Simulation summary

Experiment gives YNbO4 (C2/c) a volume of 12.36 Å³/atom (diffraction). At the r2SCAN level, YNbO4 (I41/amd) shows a volume of 15 Å³/atom. According to PBEsol, RbInBr6 (P1) (remark: without LO-TO splitting) has a highest zone-center phonon of 237 cm-1. At the r2SCAN+SOC level, MgPtPdSi (F4̄3m) shows a formation energy of -0.6 eV/atom. According to PBEsol, Ga₃Al₂N₂P₃ (I4̄m2) has a formation energy of -0.5 eV/atom.